When VBa₂O₄ (I4/mmm, #139) ((100) in-plane biaxial strain of +3%) is calculated with DFT (PBEsol) (remark: without LO-TO splitting), the ω_max(Γ) is 493 cm⁻¹.

We ran HSE06 hybrid DFT on A15 Nb₃Sb ((110) in-plane biaxial strain of +1.2%) and found that its theoretical Eg is 0.00 eV. When unstrained Nb3Sb (A15, Pm-3n) is measured, the band gap is 0 eV (a metal, no gap).

We ran HSE06 hybrid DFT on NiLaGe (P6̄m2, #187) and found that its DOS within ~0.2 eV of EF is 0.592 states/eV per atom and its average electron speed at the Fermi level is 4.558 10⁵ m/s.

We ran r2SCAN meta-GGA on CdS (R3m) (remark: without LO-TO splitting) and found that its ω_max(Γ) is 295 cm⁻¹. As measured, CdS (F-43m) has a highest zone-centre phonon of 246 cm⁻¹ (film, 4.1 nm, 100 K, in situ resonant Raman).

We ran MACE-MPA-0 (machine-learned potential) on HgAuCsTe₂ (Cmme, #67) and found that its cell volume per atom is 39.7 Å^3/atom.

When skutterudite IrSb₃ ((111) in-plane biaxial strain of -1.6%) is calculated with HSE06 hybrid DFT, the theoretical smallest direct gap is 0.744 eV.

We ran DFT (PBEsol) on Ga₃Sc₄N₇ (Immm, #71) (remark: without LO-TO splitting) and found that its ω_max(Γ) is 671 cm⁻¹.

We ran r2SCAN meta-GGA on MoCo₃N₄ (Pmn2₁, #31) and found that its DOS within ~0.4 eV of EF is 0.564 states/eV per atom.

We ran r2SCAN meta-GGA on HfRbCsCl₆ (F4̄3m, #216) and found that its mass density is 3.653 g cm⁻³, its average nearest-neighbor distance is 2.724 angstrom, its cell length a is 10.35 angstrom, its average distance between Rb and its 12 nearest neighbours is 3.661 angstrom and its average distance between Cs and its 12 nearest neighbours is 3.661 angstrom.

We ran r2SCAN meta-GGA on Al₃Cr (I4/mmm, #139) and found that its cell length a is 3.823 angstrom, its cell length c is 8.046 angstrom, its mass density is 3.754 g cm⁻³ and its average nearest-neighbor distance is 2.703 angstrom.

When CdI2-type ZrTe₂ (+4.5% strain applied along the [11̄00] axis) is calculated with DFT-LDA (remark: without LO-TO splitting), the ω_max(Γ) is 216 cm⁻¹.

We ran HSE06+D3 on Ga₂TeSe (R3m, #160) (under biaxial strain of +3% in the (0001) plane, other dimensions fixed) and found that its average nearest-neighbor distance is 2.530 angstrom, its shortest Se nearest-neighbour distance is 2.552 angstrom and its longest Se–neighbour distance in the first coordination sphere is 2.552 angstrom.